DFT results

Q: What does PBEsol give for PbLaScO4 in I4mm (-1.5% uniaxial strain along [001])?
A: The unit cell dimension a is 3.940 Å, the unit cell dimension c is 13.09 Å, the volumetric mass density is 7.435 g/cc, the average nearest-neighbour interatomic distance is 2.135 Å, the min. Pb–1NN distance is 2.155 Å and the maximum distance from Pb to its first-shell neighbors is 2.155 Å.

Q: What does SevenNet-l3i5 (machine-learned potential) give for tetragonal As1 Li1 Si1 Zr1 in P4/nmm, #129?
A: The ΔH_f is -0.80 eV atom⁻¹.

Q: What does PBE give for ZnGeN2 in R3m (-2% uniaxial strain along [0001])?
A: The atomic volume is 12.0 A^3/atom.
When unstrained ZnGeN2 (Pna21) is measured, the volume is 11.40 Å³/atom (diffraction).

Task: estimate the r2SCAN result for orthorhombic Hg3 Se2 Sn1 Te2 in Pmmm, #47.
Answer: ΔH_f -0.16 eV atom⁻¹

Task: estimate the vdW-DF-cx result for InGa2Al2P5 in Imm2 (-1.2% biaxial strain in the (010) plane).
Answer: atomic volume 21.4 A^3/atom

Q: What does WC give for MnZrO3 in R-3 (remark: doubtful: it includes the strain energy of another functional's geometry)?
A: The ΔH_f is -2.70 eV atom⁻¹.

Q: What does PBE give for monoclinic N8 Si5 Zr1 in Pm, #6 ((100)-plane biaxial strain: -0.8%)?
A: The unit cell dimension a is 7.846 Å, the length of lattice vector b is 2.980 Å, the unit cell dimension c is 7.818 Å, the volumetric mass density is 3.524 g/cc, the average nearest-neighbour interatomic distance is 1.757 Å and the min. N–1NN distance is 1.689 Å.

Task: estimate the HSE06 result for cubic CsPbF3 in Pm-3m (+1.5% uniaxial strain along [001], other dimensions held).
Answer: theoretical band gap 3.73 eV